the Ti-Ta-Mo compound TiTaMo4 (space group P2/m) was studied in PET-OMAD-S (machine-learned potential), where its volume equals 15.6 Å³/atom.

Within MACE-MPA-0 (machine-learned potential), tantalum chromium carbide (Ta3CrC2) (space group P6_3/mmc) is found to have a bulk modulus of 233 GPa.

Within rev-vdW-DF2, ordered Zr0.25Ti0.75O2 (space group C222) ([010] axis strained uniaxially by +1.5%) (remark: doubtful) is found to have an orientationally averaged effective hole mass (harmonic average) of 2.845 mₑ.

Within PBEsol, Tl2Cs2BrCl5 (space group I4mm) ([100] axis strained uniaxially by -3.6%) (remark: doubtful) is found to have an orientationally averaged effective hole mass (harmonic average) of 0.551 mₑ.

Experimentally, Fe2CoGa (Fm-3m) has a volume of 11.99 Å³/atom (diffraction). the Fe-Co-Ga compound Fe2CoGa (space group Fm-3m) was studied in MACE-MPA-0 (machine-learned potential), where its volume equals 12.3 Å³/atom.

Within MACE-MPA-0 (machine-learned potential), SnSi4C5 (space group I-4m2) (-0.75% biaxial strain in the (001) plane) is found to have a strain energy E_s of 1.203 meV/atom and an average in-plane stress (tensile positive) of -2.252 GPa.

Within PET-OMat-S (machine-learned potential), AgAu2N (space group P4/mmm) (+1% biaxial strain in the (001) plane, other dimensions held) (remark: without LO-TO splitting) is found to have a maximum zone-center phonon frequency (no LO-TO splitting) of 440 cm-1.

Experimentally, ZnTe (F-43m) has a volume of 28.22 Å³/atom (diffraction). Within WC, zinc telluride (ZnTe) (space group P6_3mc) is found to have a volume of 28.0 Å³/atom.

strontium hafnium lead oxide (Sr2HfPbO6) (space group Fm-3m) (at a pressure of 5 GPa) was studied in HSE03, where its calculated lowest direct bandgap equals 4.391 eV.

Ga6PAs5 (space group P3m1) (using the Al6PAs5 cell parameters) was studied in PBEsol+D3(BJ), where its orientationally averaged effective hole mass (harmonic average) equals 0.081 mₑ.

Within PBEsol, barium ruthenium phosphide (BaRu2P2) (space group I4/mmm) is found to have a heat of formation of -0.98 eV atom⁻¹.

indium iron oxide (InFeO3) (space group Pm-3m) (using the LaFeO3 cell parameters) was studied in r2SCAN, where its D(E) averaged from about 0.2 eV below to about 0.2 eV above E_F equals 0.359 states/eV per atom, its spin polarization near the Fermi level equals -30.18 % and its highest spin magnetic moment among all atomic sites equals 3.623 μB.